DFT results

1. tetragonal BiOBr (space group P4/nmm), structure relaxed with r2SCAN+rVV10: r²SCAN0 calculated band-gap energy 4.0 eV [observed: band gap 2.8 eV (matlockite (PbFCl type), approximate)]
2. KSi2P3 (space group C2/c): HSE06 calculated band-gap energy 1.7 eV
3. LiAlSi2O6 (space group C2/c): r²SCANh calculated band-gap energy 7.5 eV
4. iseite (Mn2Mo3O8): r²SCAN0 calculated band-gap energy 3.6 eV
5. KSb (space group P21/c): r²SCAN, corrected for spin-orbit coupling calculated band-gap energy 0.9 eV [observed: band gap 0.9 eV]
6. Bi4GeTe7 (space group P-3m1), structure relaxed with r2SCAN+rVV10: G0W0@HSE06 calculated band-gap energy 1.0 eV [observed: band gap 0.21 eV (powder, temperature dependence of resistivity in the intrinsic region)]
7. LaCuOS (space group P4/nmm), single point on the r2SCAN geometry: DD-RSH-CAM with spin-orbit coupling calculated band-gap energy 3.5 eV [observed: band gap 3.1 eV (ZrCuSiAs type, direct)]
8. CaZnOS (space group P6_3mc), single point on the r2SCAN geometry: DD-r²SCANH with spin-orbit coupling calculated band-gap energy 4.9 eV [observed: optical gap 4.5 eV (the peak of the host exciton's band, not its onset, at 10 K, by luminescence excitation spectroscopy, on a powder)]
9. vacancy-ordered double perovskite Cs2SnBr6 (space group Fm-3m), structure relaxed with r2SCAN+rVV10: CAM-B3LYP calculated band-gap energy 5.0 eV
10. BaCuSeF (space group P4/nmm), on the r2SCAN structure: r²SCANh calculated band-gap energy 2.4 eV [observed: band gap 3.0 eV (optical measurement)]
11. orthorhombic MoO3: vdW-DF2 calculated band-gap energy 1.9 eV [observed: band gap 3.0 eV (orthorhombic layered)]
12. chalcopyrite CdGeAs2, structure relaxed with r2SCAN+rVV10: G0W0@r²SCAN, plus r²SCAN's shift by spin-orbit coupling calculated band-gap energy 0.4 eV [observed: band gap 0.56 eV (295 K, infrared transmission)]
13. zinc-blende CdTe: rVV10 calculated band-gap energy 0.3 eV [observed: band gap 1.45 eV (cubic)]
14. wulfenite (PbMoO4) (space group I4_1/a), single point on the r2SCAN geometry: G0W0@r²SCAN calculated band-gap energy 4.4 eV
15. CsBa2SnS4Cl (space group P21/c): r²SCAN0 calculated band-gap energy 4.8 eV [observed: CsBa2SnS4Cl (α, monoclinic): band gap 2.6 eV]
16. SbSBr (space group Pnma): LDA calculated band-gap energy 1.5 eV [observed: optical gap 2.2 eV (approximate, light absorption)]
17. PbFCl-type BaClF: PBE0 calculated band-gap energy 7.6 eV
18. ThO2 (space group Fm-3m), on the r2SCAN structure: PBE0 calculated band-gap energy 6.9 eV [observed: band gap 5.5 eV (approximate)]
19. baghdadite (Ca3ZrSi2O9): PBE+D3 calculated band-gap energy 4.7 eV
20. Pb2O3 (space group P2_1/c), single point on the r2SCAN geometry: PBE0 calculated band-gap energy 2.7 eV
21. In4(P2S6)3 (space group P2_1/c): HSEsol calculated band-gap energy 2.6 eV
22. wurtzite CuH: HSE06+D3 calculated band-gap energy 1.6 eV
23. Ba3MgTa2O9 (space group P-3m1): HSE06 calculated band-gap energy 4.9 eV
24. Pb3(B3O7)(NO3) (space group Pnma): PBE0 calculated band-gap energy 5.3 eV
25. α-SrTa2O6, single point on the r2SCAN geometry: G0W0@PBE calculated band-gap energy 5.1 eV [observed: band gap 4.4 eV (powder, diffuse-reflection absorption spectroscopy)]
26. trigonal SbI3, structure relaxed with r2SCAN+rVV10: G0W0@r²SCAN, plus r²SCAN's shift by spin-orbit coupling calculated band-gap energy 2.6 eV [observed: band gap 2.3 eV]
27. antiferroelectric orthorhombic NaNbO3 (space group Pbcm), single point on the r2SCAN geometry: DD-r²SCANH with spin-orbit coupling calculated band-gap energy 4.5 eV [observed: optical gap 3.5 eV (at an unstated temperature, by electron energy-loss spectroscopy, on a polycrystal)]
28. zircon-type ZrSiO4: HSE06 calculated band-gap energy 6.5 eV [observed: band gap 6.5 eV (body-centred tetragonal, approximate)]
29. wolframite-type MgMoO4 (space group P2/c): HSEsol calculated band-gap energy 4.1 eV [observed: MgMoO4 (C2/m): band gap 4.97 eV (single crystal, optical absorption edge)]
30. Eu3Sb4S9 (space group Pnma): HSE06 calculated band-gap energy 0.8 eV
31. Ca12Al14O33 (space group I-4), single point on the r2SCAN geometry: DD-RSH-CAM calculated band-gap energy 5.2 eV [observed: Ca12Al14O33 (I-43d): band gap 6.5 eV (undoped insulator, to cage conduction band)]
32. CsTmCdTe3 (space group Cmcm), on the r2SCAN+rVV10 structure: B3LYP (remark: 4f levels left out) calculated band-gap energy 2.6 eV [observed: band gap 2.01 eV (orthorhombic)]